DFT results

Calculations on Sc3GaAl4O12 (R3) with PBEsol yield a hole mass (harmonic mean over directions) of 1.058 m_e.

With rev-vdW-DF2, we obtain for InGaSe2 (R3m) (+4.5% uniaxial strain along [1-100], other dimensions held) (remark: without LO-TO splitting) a highest zone-center phonon frequency of 247 cm⁻¹.

Calculations on Cd$_{2}$ZnS$_{2}$Se (P3m1) with LDA (remark: without LO-TO splitting) yield a highest zone-center phonon frequency of 329 cm⁻¹.

With RPBE, we obtain for As$_{2}$RuFeO$_{6}$ (R3m) a net magnetic moment of 0.47 μB per atom.

Calculations on Fe2CoPd (P4/mmm) (-3% biaxial strain in the (001) plane) with EAM (force field) (remark: without LO-TO splitting) yield a highest zone-center phonon frequency of 291 cm⁻¹.

Calculations on BaSrBi (I4/mmm) (+1% biaxial strain in the (001) plane) with PBEsol yield an energy relative to the unstrained cell of 0.743 meV/atom and a mean in-plane stress, positive in tension of 0.319 GPa.

With r²SCAN, we obtain for NbWAl$_{6}$ (P4/mmm) (at 4 GPa) a change in volume of -2.559 %.

With r²SCAN, we obtain for a two-dimensional crystal of PTeSbSe$_{2}$ (on the lattice of PTeAsSe2) (remark: doubtful) an electron affinity of 4.23 eV.

With PBE+D3(BJ), we obtain for TlGaSSe (P3m1) (+1.5% biaxial strain in the (0001) plane) (remark: doubtful: the gap is so narrow that the bands may be crossed or inverted) a calculated smallest direct gap of 0.237 eV.

Calculations on Mg$_{3}$CdZn$_{2}$Te$_{6}$ (P3m1) with r2SCAN+D4 yield a hole mass (harmonic mean over directions) of 0.404 m_e.

With PBEsol, we obtain for B1 ScAs a density of states at the Fermi level of 0.135 states/eV per atom, a shear modulus (Hill average) of 56.61 GPa, a Young's modulus (Hill average) of 141.2 GPa, an elastic constant C11 of 214.3 GPa, an elastic constant C12 of 32.20 GPa and an elastic constant C44 of 40.78 GPa.

Calculations on Fe$_{3}$CoNi$_{8}$ (P2/m) with MEAM (force field) yield a lowest optical phonon at the zone centre (negative if imaginary) of 123.7 cm⁻¹.

With WC, we obtain for cubic perovskite PbSnO$_{3}$ a calculated smallest direct gap of 2.435 eV. Measurements on PbSnO3 (Fd-3m) find a band gap of 2.8 eV (powder, UV-vis diffuse reflectance).

Calculations on ordered Sn$_{0.75}$Ge$_{0.25}$O$_{2}$ (Pmmm) with PBE0@PBE yield a calculated smallest direct gap of 2.865 eV.

Calculations on ordered Hf$_{0.5}$Ti$_{0.5}$O$_{2}$ (Pmn2$_{1}$) (+1.5% biaxial strain in the (001) plane) with PBEsol yield a longest distance from Ti to its first shell of neighbours of 2.016 Å and a strain normal to the (001) plane of -2.379 %.

Calculations on Ac$_{2}$ZnGe (Fm$\bar{3}$m) (on the lattice of Ac2ZnSn) with r²SCAN yield an elastic constant C44 of 18.58 GPa, a Poisson's ratio (Hill average) of 0.276, a longitudinal speed of sound in a polycrystal of 2.747 km/s, a transverse speed of sound in a polycrystal of 1.528 km/s and an elastic Debye temperature of 158.9 K.

With LDA, we obtain for ZnSiO$_{3}$ (Ibam) (started as C2/c) an energy relative to the Ibam structure of 0.000 meV/atom.

Calculations on Sr$_{2}$HfTaO$_{6}$ (P4/mmm) with PBE yield a density of 7.589 g/cm³, a mean distance to the nearest neighbour of 2.212 Å, a lattice constant a of 4.097 Å, a lattice constant c of 8.222 Å and a mean distance from the Ta site to its 6 nearest neighbours of 2.042 Å.

Calculations on PdCoSi$_{2}$ (P2$_{1}$/m) (+1.5% uniaxial strain along [100]) with PBE yield a longest distance from Si to its first shell of neighbours of 2.593 Å and a mean transverse strain of -0.604 %.

With PET-OMat-S (machine-learned potential), we obtain for PtPd2NiSi4 (Pm) (+0.8% biaxial strain in the (100) plane) a volume of 14.5 Å³ per atom.

Calculations on Y$_{3}$Sc$_{2}$Al$_{2}$N$_{7}$ (R3m) (-0.5% biaxial strain in the (0001) plane) with PBE yield a lattice constant a of 3.234 Å, a lattice constant c of 55.28 Å, a density of 5.060 g/cm³, a mean distance to the nearest neighbour of 2.259 Å, a shortest distance from Y to its first shell of neighbours of 2.362 Å and a longest distance from Y to its first shell of neighbours of 2.374 Å.

With MACE-MPA-0 (machine-learned potential), we obtain for cubic perovskite YAlO$_{3}$ (remark: without LO-TO splitting) a highest zone-center phonon frequency of 745 cm⁻¹.

Calculations on MgCr$_{2}$Se$_{4}$ (Fd$\bar{3}$m) with PBE yield a density of 4.741 g/cm³, a mean distance to the nearest neighbour of 2.558 Å, a lattice constant a of 10.76 Å and a mean distance from the Mg site to its 4 nearest neighbours of 2.573 Å.

With PBEsol, we obtain for V$_{2}$RuFe (P4/mmm) a net magnetic moment of 0.31 μB per atom.